| compound | space group | case | theory | remark | result | measured |
|---|---|---|---|---|---|---|
| GaO<sub>32</sub>Ti<sub>15</sub> | No. 115 | - | r²SCANh | - | volume 11.3 Å³ per atom | - |
| Al<sub>4</sub>AuCu<sub>3</sub>Te<sub>8</sub> | No. 1 | - | r²SCAN+rVV10 | - | shear modulus 25 GPa; Young's modulus 66 GPa | - |
| Ge<sub>3</sub>PbTe<sub>4</sub> | No. 221 | - | r²SCAN+rVV10 | - | formation energy -0.07 eV per atom | - |
| C<sub>3</sub>N<sub>6</sub>Sc<sub>2</sub> | No. 167 | silver at an interstitial site | DFT-r2SCAN | in a cell of 22 atoms, may include the filling of a band | binding energy of one added Ag atom -2.50 eV | - |
| Al<sub>3</sub>Pd<sub>2</sub>U(21-31) slab | No. 191 | - | DFT-r2SCAN | - | surface energy 1.69 J/m² | - |
| AuI<sub>3</sub>Rb<sub>4</sub> | No. 65 | - | r²SCAN+rVV10 | - | volume 46.7 Å³ per atom | - |
| CdMg<sub>7</sub>O<sub>12</sub>Zn<sub>4</sub>(01-11) slab | No. 156 | - | DFT-r2SCAN | - | surface energy 0.91 J/m² | - |
| FNaNiO<sub>4</sub>S(100) slab | No. 15 | - | r²SCAN+U | - | ionization potential 7.48 eV | - |
| MgS<sub>2</sub>Y<sub>4</sub> | No. 63 | - | r²SCAN+rVV10 | - | surface energy of the lowest termination of the easiest face 0.96 J/m²; work function of the lowest termination of the easiest face 3.23 eV | - |
| MgPdSn | No. 216 | - | DFT-HSE06 | - | calculated band gap 0.00 eV | - |
| HgMgTe<sub>2</sub> | No. 160 | - | DFT-r2SCAN | - | density 5.76 g/cm³; energy above competing phases 11 meV/atom; cohesive energy 2.30 eV/atom | - |
| GeSb<sub>3</sub>Th<sub>4</sub> | No. 13 | - | DFT-r2SCAN | - | bulk modulus 85 GPa | - |
| LuBiO2 | R-3m | - | DFT-r2SCAN | - | formation energy -2.57 eV per atom | - |
| CuTe<sub>4</sub>V<sub>2</sub> | No. 227 | - | r²SCAN+rVV10 | - | largest atomic moment 1.96 μB; magnetisation 0.24 T; size of the spin polarisation at Fermi level 53 %; lead of parallel spins over the best other order 29 meV per magnetic atom | - |
| AgPtAsS2 | Cmc21 | - | r²SCAN+rVV10 | - | volume 19.1 Å³ per atom | - |
| clinoenstatite (MgO<sub>3</sub>Si) | No. 14 | - | DFT-HSE06 | - | calculated least direct gap 6.73 eV | MgO3Si (enstatite, Pbca): band gap 8.8 eV (300 K, normal-incidence specular reflectance) |
| Ba3Mo2O9 | R-3c | - | DD-r²SCANH with spin-orbit coupling | - | excess of the least direct gap over the band gap by DD-r2SCANH 0.03 eV | - |
| La<sub>4</sub>Sb<sub>3</sub>(211) slab | No. 220 | - | DFT-r2SCAN | - | adsorption energy of H by r2SCAN -0.996 eV; adsorption energy of CO by r2SCAN -3.13 eV; adsorption energy of H less that of CO by r2SCAN 2.14 eV | - |
| CuSnZr(210) slab | No. 62 | - | r²SCAN+rVV10 | - | surface energy 1.72 J/m² | - |
| pyrite-type MgTe<sub>2</sub> | No. 205 | - | DD-r²SCANH with spin-orbit coupling | - | calculated band gap 1.85 eV | - |
| Hf<sub>4</sub>N<sub>5</sub>Sc | No. 87 | - | DFT-r2SCAN | - | volume 11.5 Å³ per atom | - |
| AgAl<sub>3</sub>Ca<sub>3</sub>Ge<sub>2</sub> | No. 189 | - | r²SCAN+rVV10 | - | volume 23.1 Å³ per atom | - |
| FeSi-type OsSi | P213 | - | r²SCAN+rVV10 | - | volume 13.4 Å³ per atom | volume 13.22 Å³/atom (diffraction) |
| NbRu<sub>35</sub> | No. 187 | spin-unpolarized | DFT-r2SCAN | - | calculated band gap 0.00 eV | - |